Computed values

Crystal & Symmetry & Theory & Volume per atom [Å³ per atom] & experiment \\
\hline
Sc3In3Sn2GeAl3 & P-1 & HISS & 21 & - \\
rhombohedral potassium niobium oxide & - & DFT (PBEsol) & 13 & KNbO3 (P4mm): volume 12.98 Å³/atom (diffraction) \\
tetragonal Mg$_{4}$RhAg & #123 & WC & 18 & - \\
Al2PSb & R3m & r2SCAN meta-GGA & 25 & - \\
GeSe2 & C2221 & DFT (PBEsol) & 30 & - \\
Au4AgSn3 & Pmm2 & HSE06 hybrid DFT & 22 & - \\
HfTiIn & P4/nmm & r2SCAN meta-GGA & 21 & - \\
HfTiAg & P4/nmm & DFT (PBEsol) & 18 & - \\